{"formula": "ScTi3Sb2P2", "sg": "P3m1", "xc": "HSE06 hybrid DFT", "formation energy [eV per atom]": -1.09}
{"formula": "BaSr3Co2Pd2N2", "sg": "Fmmm", "case": "+0.5% (010) biaxial strain", "xc": "r2SCAN meta-GGA", "lattice constant a [Å]": 7.010, "lattice constant b [Å]": 10.77, "lattice constant c [Å]": 11.12, "density [g/cm³]": 6.001, "mean distance to the nearest neighbour [Å]": 2.439, "shortest distance from Ba to its first shell of neighbours [Å]": 2.840}
{"formula": "AgAl4", "sg": "R-3m", "case": "-2% uniaxial strain along [11-20]", "xc": "r2SCAN meta-GGA", "lowest optical phonon at the zone centre (negative if imaginary) [cm⁻¹]": 71.97}
{"formula": "MgSiO3", "sg": "R32", "xc": "evGW0@r2SCAN", "computed band gap [eV]": 8.67, "experiment": "MgSiO3 (enstatite, Pbca): band gap = 8.8 eV (300 K, normal-incidence specular reflectance)"}
{"formula": "RhIn2", "sg": "Cmc21", "case": "+3% uniaxial strain along [001], other dimensions held", "xc": "MACE-MPA-0 (machine-learned potential)", "remark": "without LO-TO splitting", "highest zone-center phonon frequency [cm⁻¹]": 179}
{"formula": "CaPdAl6", "sg": "P4/mmm", "xc": "LAK", "density of states within about 0.2 eV of the Fermi level [states/eV per atom]": 0.270}
{"formula": "NaZnP", "sg": "P-6m2", "xc": "TASK", "mean electron effective mass [electron masses]": 0.62}
{"formula": "In2SnBi2", "sg": "C2/m", "case": "-0.5% (100) biaxial strain", "xc": "r2SCAN meta-GGA", "remark": "without LO-TO splitting", "highest zone-center phonon frequency [cm⁻¹]": 114}
{"formula": "CdMnP", "sg": "P4/nmm", "xc": "DFT (PBEsol)", "remark": "without LO-TO splitting", "highest zone-center phonon frequency [cm⁻¹]": 373}
{"formula": "CaAlSbO", "sg": "P63mc", "xc": "r2SCAN meta-GGA", "density [g/cm³]": 3.921, "mean distance to the nearest neighbour [Å]": 2.147, "lattice constant a [Å]": 4.126, "lattice constant c [Å]": 11.77, "mean distance from the Sb site to its 3 nearest neighbours [Å]": 2.626}
{"formula": "CuBS2", "sg": "I-42d", "case": "+3% (110) biaxial strain, out-of-plane dimension fixed", "xc": "DFT-LDA", "computed smallest direct gap [eV]": 1.766, "experiment": "CuBS2 (I-42d): optical gap = 3.61 eV (at an unstated temperature, by diffuse reflectance, on a powder)"}
{"formula": "NiSn", "sg": "P63/mmc", "case": "under uniaxial strain of +1.5% in the [0001] direction, other dimensions fixed", "xc": "WC", "lowest optical phonon at the zone centre (negative if imaginary) [cm⁻¹]": 139.2}
{"formula": "TaNbPt2Zn8", "sg": "C2/m", "xc": "r2SCAN meta-GGA", "density of states within about 0.4 eV of the Fermi level [states/eV per atom]": 0.520}
{"formula": "CuGaSeTe", "sg": "Cc", "xc": "DFT (PBEsol)", "remark": "doubtful: the gap is so narrow that the bands may be inverted", "mean electron effective mass [electron masses]": 0.03}
{"formula": "NiSi2", "sg": "Fm-3m", "case": "+1.2% biaxial strain in the (111) plane", "xc": "MACE-MPA-0 (machine-learned potential)", "lowest optical phonon at the zone centre (negative if imaginary) [cm⁻¹]": 250.2}
{"formula": "Y2ScInN4", "sg": "Cmmm", "xc": "r2SCAN meta-GGA", "longest distance from Y to its first shell of neighbours [Å]": 2.382}
{"formula": "In5Ga2P7", "sg": "I-4m2", "xc": "r2SCAN meta-GGA", "hole mass (harmonic mean over directions) [m_e]": 0.188}
{"formula": "MgInAlSe2S2", "sg": "C2", "xc": "optB88-vdW", "remark": "doubtful: it includes the strain energy of another functional's geometry", "energy of mixing from MgInAlSe4 and MgInAlS4 in the I-4 structure [meV/atom]": 2.749}
{"formula": "Ti2Nb2N3", "sg": "I4/mmm", "xc": "HSE06 hybrid DFT", "elastic constant C33 [GPa]": 567.5, "elastic constant C44 [GPa]": 143.1, "Poisson's ratio (Hill average)": 0.256, "longitudinal speed of sound in a polycrystal [km/s]": 8.557, "transverse speed of sound in a polycrystal [km/s]": 4.899, "elastic Debye temperature [K]": 725.4}
{"formula": "cubic perovskite CsCaBr3", "case": "-0.5% strain applied along the [001] axis", "xc": "PBE0", "computed smallest direct gap [eV]": 6.699}
{"formula": "ZrAgAl", "sg": "P-6m2", "case": "+1.5% strain applied along the [0001] axis", "xc": "r2SCAN meta-GGA", "remark": "without LO-TO splitting", "highest zone-center phonon frequency [cm⁻¹]": 314}
{"formula": "BiInO2S", "sg": "P4mm", "xc": "BEEF-vdW", "lowest optical phonon at the zone centre (negative if imaginary) [cm⁻¹]": 66.04}
{"formula": "CdZn3Se3Te", "sg": "Pmm2", "case": "+1.2% strain applied along the [010] axis", "xc": "Stillinger-Weber (force field)", "remark": "without LO-TO splitting", "highest zone-center phonon frequency [cm⁻¹]": 316}
{"formula": "Ti5WSb2", "sg": "P-4m2", "xc": "WC", "remark": "doubtful: the average over energy may be far from the value at the Fermi level itself, and can even change the other way", "density of states within about 0.2 eV of the Fermi level [states/eV per atom]": 1.466}